Calculated properties

crystal & symmetry & case & theory & result & observed \\
\hline
Sc6Al2PO11 & P1 & far pair & DFT-HSE06 & unit-cell parameter a 8.587 Å; b 8.778 Å; cell parameter along the c axis 8.585 Å; shortest P–P distance 3.980 Å & - \\
stishovite (SiO$_2$) & - & (110) surface plane, thickness t = 8.9 Å & DFT-HSE06 & theoretical min. direct gap 5.634 eV & bulk SiO2 (P42/mnm): optical gap 8.75 eV (single crystal, 290 K, optical absorption threshold) \\
La2AuAl7 & P4mm & Si substituting for Al (site 2 of 5), 1 in 28 & DFT-PBEsol & density of electronic states g(E) within roughly 0.4 eV on either side of the Fermi level 0.426 states/eV per atom & - \\
Zn$_3$Al$_2$Zr$_3$N$_8$ & Cm, monoclinic & point defect Zn$_{\mathrm{i}}^{×}$, cell size N$_{atoms}$ = 32 & DFT-HSE06 & theoretical widest gap in the density of states around E$_F$ 1.266 eV; theoretical energy gap between occupied and unoccupied states 1.149 eV & - \\
CaZnO$_2$ & P3$_1$21, trigonal & (10$\bar{1}$0) surface plane, thickness t = 11.0 Å & EV93 & ionization potential (IP) 4.29 eV & - \\
PtCu & Pmc2$_1$, orthorhombic & (110) surface plane, thickness t = 4.5 Å & DFT-HSE06 & vacuum work function 5.32 eV & - \\
YB6 & Pm-3m & Sc substituting for Y, 1 in 4 & DFT-PBEsol & ΔE$_{sub}$ 1.10 eV & - \\
PtAu$_4$Ag & Cmc2$_1$, orthorhombic & - & HISS & theoretical band-gap energy 0.00 eV & - \\